DFT results

According to DFT (r2SCAN), MoNb₂ZrN₄ [P3m1, No. 156] has a cell volume per atom of 10.8 Å³ per atom. According to DFT-PBEsol, Be₂Ge₂PSb₂As [P1, No. 1] has a cell volume per atom of 21.5 Å³ per atom. According to WC, CaLa4N4 [I4/m] has a cell volume per atom of 19.9 Å³ per atom. At the hybrid DFT (HSE06) level, Cd₂Sr₂P₃ [C2/m, No. 12] shows a cell volume per atom of 24.5 Å³ per atom. At the DFT (r2SCAN) level, SnZnCu₂SeSTe₂ [Cm, No. 8] shows a cell volume per atom of 24.9 Å³ per atom. At the HSE06+D3 level, Mo₄S₆TeSe [P1, No. 1] shows a cell volume per atom of 18.9 Å³ per atom. According to PET-OMAD-S (machine-learned potential), Al₂W [Fmmm, No. 69] has a cell volume per atom of 15.0 Å³ per atom. According to DFT (LDA), ZrNi2Si2 [Fmmm] has a cell volume per atom of 13.2 Å³ per atom. Experimentally, ZrNi2Si2 (I4/mmm) has a volume of 13.61 Å³/atom (diffraction). According to PET-OMAD-S (machine-learned potential), GaMg [P6̄m2, No. 187] has a cell volume per atom of 19.1 Å³ per atom. In the lab, GaMg (I41/a) shows a volume of 19.16 Å³/atom (diffraction). At the SOGGA level, YAl2 [I41/amd] shows a cell volume per atom of 19.7 Å³ per atom. At the DFT (LDA) level, ReK₂RbO₄ [I4̄, No. 82] shows a cell volume per atom of 17.9 Å³ per atom. At the PBEsol+U level, BiPdHo [F4̄3m, No. 216] shows a cell volume per atom of 25.2 Å³ per atom. At the DFT (r2SCAN) level, Pt₃Fe₂ [Fdd2, No. 43] shows a cell volume per atom of 14.5 Å³ per atom. According to BEEF-vdW, Al₂CuAsSe₂ [F222, No. 22] has a cell volume per atom of 23.0 Å³ per atom. At the SOGGA level, BiLiSrTe₃ [P2₁/m, No. 11] shows a cell volume per atom of 31.3 Å³ per atom. At the PET-OMat-S (machine-learned potential) level, Cd₇Al₅Mn₂ [C2, No. 5] shows a cell volume per atom of 19.0 Å³ per atom.